DFT results

1T-HfSe2 (space group No. 164), +1.8% shear deformation between [1-100] and [11-20] by HSEsol -> calculated E_g (direct) 2.021 eV [observed: unstrained HfSe2 (1T, P-3m1): smallest direct gap = 2.02 eV (reflectivity)]
Pb3Si3Sn2 (space group No. 35) by PET-MAD-S 1.6 (machine-learned potential) -> bulk modulus B_0 47 GPa
N2TeZr2 (space group No. 194) by r2SCAN meta-GGA -> average volume per atom 16.7 Å^3/atom
HfS2SnTe2 (space group No. 156) by r2SCAN+rVV10 -> average volume per atom 26.9 Å^3/atom
AlO6WY (space group No. 149) by PET-OMAD-S+D3(BJ) (machine-learned potential) -> C44 83.46 GPa, Poisson's ratio ν_H in the Hill approximation 0.297, isotropic aggregate V_P 6.515 km s⁻¹, polycrystalline transverse sound velocity 3.499 km s⁻¹, elastic-constant Debye temperature T_D 515.2 K
NiRh2Sb (space group No. 139) by GGA-PBEsol -> ΔH_f -0.25 eV per atom
TiZrB2 (space group Amm2) by HSE06 hybrid DFT -> ΔH_f -0.80 eV per atom
Na2Ni2PdSe4 (space group No. 12) by HSE06 hybrid DFT -> energy of mixing ΔE_mix (reference states: Na2Pd3Se4 and Na2Ni3Se4, both in space group Fmmm) -7.278 meV atom⁻¹
Ag2ScPd2 (space group C2/m) by r2SCAN meta-GGA -> average volume per atom 16.7 Å^3/atom
Pt5W (space group No. 155) by HSE06 hybrid DFT (remark: doubtful: it includes the strain energy of another functional's geometry) -> ΔH_f -0.20 eV per atom
S3SeSi2 (space group No. 5) by r2SCAN meta-GGA -> direction-averaged hole mass m_h (harmonic mean) 1.250 mₑ, highest phonon frequency at q = 0 for the cell used in the calculation 538.7 1/cm, energy of mixing ΔE_mix (reference states: SiS2 and SiSe2, both in space group I-42d) 5.728 meV atom⁻¹
Ga2Te5 (space group No. 87), +1.5% strain applied along the [100] axis by DFT-LDA -> total energy per atom referenced to zero strain 0.986 meV atom⁻¹, uniaxial stress (tension positive) 0.696 GPa
C6HfSi2Ti3 (space group No. 156) by WC -> average volume per atom 12.5 Å^3/atom
Sc2O2S (space group P-3m1) by r2SCAN meta-GGA -> elastic-constant Debye temperature T_D 640.2 K
BaAl2SiSe6 (space group P1), -1.2% biaxial strain in the (010) plane by r2SCANh -> calculated E_g (direct) 3.479 eV
NaCl-type SeSn by r2SCAN meta-GGA -> lattice parameter along the a axis 6.023 Å, volumetric mass density 6.009 g/cc, ⟨d_NN⟩ 3.012 Å, average distance from Sn to its 6 nearest neighbors 3.012 Å [observed: a = 6.02 Å (cF8); SeSn (Pnma): density = 6.179 g/cm³]
AlInP2 (space group No. 156), -0.75% strain applied along the [0001] axis by PET-OMat-S+D3(BJ) (machine-learned potential) -> average volume per atom 22.7 Å^3/atom
CH2N4 (space group P1) by HSE06+D3(BJ) -> calculated band gap 6.85 eV
AlAs4Ga2In (space group No. 82) by PET-OMat-S (machine-learned potential) -> average volume per atom 25.1 Å^3/atom
AuIn2Pd (space group No. 123), at 15 GPa by vdW-DF3-opt2 -> average volume per atom 16.9 Å^3/atom
LaLuV2O8 (space group I-4m2), +1% biaxial strain in the (001) plane by r2SCAN meta-GGA -> out-of-plane strain ε_⊥ for the (001) orientation -0.530 %
scheelite LuO4V by r2SCAN meta-GGA -> volumetric mass density 7.047 g/cc, ⟨d_NN⟩ 1.825 Å, lattice parameter along the a axis 4.983 Å, c-axis lattice parameter 11.01 Å, ⟨d_NN⟩ (Lu site, 8-fold coordination) 2.324 Å [observed: LuO4V (zircon type, I41/amd): density = 6.23 g/cm³]
Cu3N (space group Pm-3m), +1.6% biaxial strain in the (110) plane by MS2 -> average volume per atom 13.7 Å^3/atom [observed: unstrained Cu3N (Pm-3m): volume = 13.87 Å³/atom (diffraction)]
AlIn3Sb4 (space group No. 160) by PET-OMAD-S (machine-learned potential) -> average volume per atom 33.1 Å^3/atom
HgSn2Te4Zn (space group No. 12) by DFT-LDA -> average volume per atom 27.1 Å^3/atom
GeSn (space group Pmna) by r2SCAN meta-GGA -> average volume per atom 28.7 Å^3/atom
YAgSSe (space group Cmm2), +2.25% uniaxial strain along [010] by GGA-PBEsol -> lowest zone-center optical phonon frequency (negative if imaginary) 38.95 1/cm
AlN2Zr (space group No. 141), cell parameters taken from NbAlN2 by GGA-PBEsol -> mean density of states in a window of roughly ±0.2 eV centred on E_F 0.205 states/eV per atom
K2LiNaSe4Zn2 (space group No. 21) by TASK (remark: doubtful) -> direction-averaged hole mass m_h (harmonic mean) 1.021 mₑ
CdHgZn2Te4 (space group P3m1) by GGA-PBEsol -> average volume per atom 31.1 Å^3/atom
F4MgRbTl (space group No. 107) by GGA-PBEsol -> ΔH_f -2.80 eV per atom
Al2CO (space group No. 122) by GGA-PBEsol -> lowest zone-center optical phonon frequency (negative if imaginary) 265.4 1/cm, mean high-frequency relative permittivity 5.718, isotropically averaged refractive index n(λ → ∞) 2.391, optical birefringence (extraordinary minus ordinary) -0.041 [observed: Al2CO (hexagonal, P63mc): refractive index = 2.11 (at 589 nm, in the basal plane)]